a Ba2GeNAs(010) slab (No. 11) (6.3 Å thin film) was studied in DFT-HSE06, where its calculated direct band gap equals 0.764 eV. Within HSEsol, a GeSi5(010) slab (No. 31) (H-terminated 11.6 Å slab) is found to have a calculated direct band gap of 1.496 eV. When bulk AgGaTe2 (chalcopyrite, I-42d) is measured, the band gap is 1.32 eV (300 K). an AgGaTe2(010) slab (No. 14) (12.2 Å thin film) was studied in SOGGA, where its calculated direct band gap equals 1.071 eV. KGeTe3 (No. 2) was studied in HSEsol+SOC, where its calculated direct band gap equals 1.395 eV. KTlCdSnTe4 (No. 23) was studied in MS1, where its calculated direct band gap equals 1.472 eV. YScCSe (R3m) was studied in DFT-HSE06, where its calculated direct band gap equals 1.246 eV and its harmonic average of the effective mass of holes over crystal directions equals 0.421 m_e. LiBeN (No. 14) was studied in HISS, where its calculated direct band gap equals 4.849 eV. The (11-20) surface of CaMg2AsSb (P3m1) (13.5 Å film) was studied in DFT (LDA), where its calculated direct band gap equals 0.990 eV. Within DFT (LDA), a sheet of Ca2CdI6 (P-31m) (1 layer) is found to have a calculated direct band gap of 2.830 eV. Within DFT-HSE06, MgAgP (No. 216) is found to have a calculated direct band gap of 0.786 eV. When bulk YNbO4 (monoclinic fergusonite, C2/c) is measured, the band gap is 4.55 eV (powder, UV-vis diffuse reflectance). an YNbO4(010) slab (No. 13) (10.8 Å thin film) was studied in DFT-HSE06, where its calculated direct band gap equals 4.882 eV. a LiSbS(100) slab (No. 11) (8.8 Å thin film) was studied in DFT-HSE06, where its calculated direct band gap equals 1.138 eV. a SrSn2Se3(10-10) slab (No. 164) (7.4 Å thin film) was studied in DFT-PBEsol, where its calculated direct band gap equals 0.418 eV. A thin (100)-oriented layer of BaCdBiF (film thickness ~9 Å, plane indexed on the ordered lattice) was studied in HISS, where its calculated direct band gap equals 1.110 eV. a BaCuAs(100) slab (No. 109) (4.4 Å thin film) was studied in DFT-HSE06, where its calculated direct band gap equals 0.545 eV. a Ca2PbBr6(10-10) slab (No. 162) (18.9 Å thin film) was studied in SG4, where its calculated direct band gap equals 3.593 eV. Within WC, an ordered LiBr0.5I0.5(010) slab (No. 8) (10.8 Å thin film) is found to have a calculated direct band gap of 4.425 eV. Na2Tl3Br5 (C2/m) was studied in DFT-HSE06, where its calculated direct band gap equals 3.696 eV. Experiment gives bulk SiSbTe3 (R-3) a band gap of 0.6 eV (powder, optical absorption edge). Within r2SCAN+D3(BJ), a 2D slab of SiSbTe3 (No. 148) (1-layer) is found to have a calculated direct band gap of 1.585 eV. Measurements on bulk Al2O3 (α (sapphire), R-3c) find a band gap of 8.8 eV. an Al2O3(010) slab (No. 15) (5.7 Å thin film) was studied in HSEsol, where its calculated direct band gap equals 5.055 eV. Within HSE12s, Mg2ZnO3 (P4/nmm) is found to have a calculated direct band gap of 5.296 eV. Measurements on bulk ZrO2 (monoclinic, P21/c) find a smallest direct gap of 5.3 eV (electron energy loss spectroscopy). a ZrO2(010) slab (No. 12) (11.8 Å thin film) was studied in DFT-HSE06, where its calculated direct band gap equals 5.418 eV. SnGeSe3 (No. 14) was studied in DFT-HSE06, where its calculated direct band gap equals 1.738 eV. a SnZrBr6(11-20) slab (No. 148) (10.2 Å thin film) was studied in HISS, where its calculated direct band gap equals 3.219 eV. Sr4SbBr5 (C2/m) was studied in HISS, where its calculated direct band gap equals 2.392 eV and its harmonic average of the effective mass of holes over crystal directions equals 0.620 m_e. Within rev-vdW-DF2, a sheet of WMoO6 (Pm) (2 layers) is found to have a calculated direct band gap of 1.631 eV. Within HISS, a HfAsP(100) slab (No. 129) (3.6 Å thin film) is found to have a calculated direct band gap of 1.144 eV. The (001) surface of KInS (Cmcm) (12.0 Å film) was studied in DFT-HSE06, where its calculated direct band gap equals 1.433 eV. Within HSEsol, a thin (001)-oriented layer of SrS (thickness ≈ 15 Å, Pb substituted for the outermost Sr) is found to have a calculated direct band gap of 1.851 eV. Within DFT-HSE06, a NaSnF2Br(010) slab (No. 11) (8.1 Å thin film) is found to have a calculated direct band gap of 4.261 eV. a Ba2ThAg2Se5(100) slab (No. 12) (19.0 Å thin film) was studied in HSE03, where its calculated direct band gap equals 1.545 eV. ordered Hf0.5Zr0.5S2 (No. 12) was studied in HSE06+D3, where its calculated direct band gap equals 1.890 eV.